DFT results

PbFCl-type BaFCl by DFT-PBEsol => average volume per atom 22.5 Å3/atom [experimental value: volume = 23.25 Å³/atom (diffraction)]